{"formula": "SiC", "sg": "P3m1", "xc": "rVV10", "atomic volume [Å^3/atom]": 11, "measured": "SiC (R3m): volume 10.33 Å³/atom (diffraction)"}
{"formula": "Al3GaP2As2", "sg": "Fmm2", "xc": "GGA-PBEsol", "atomic volume [Å^3/atom]": 22}
{"formula": "ordered Hf0.5Zr0.25Ti0.25O2", "sg": "P-42m", "case": "(001) plane strained biaxially by -1%", "xc": "DFT-LDA", "atomic volume [Å^3/atom]": 10}
{"formula": "Ge4WZrO8", "sg": "P2/m", "xc": "PET-MAD-S 1.6 (machine-learned potential)", "atomic volume [Å^3/atom]": 14}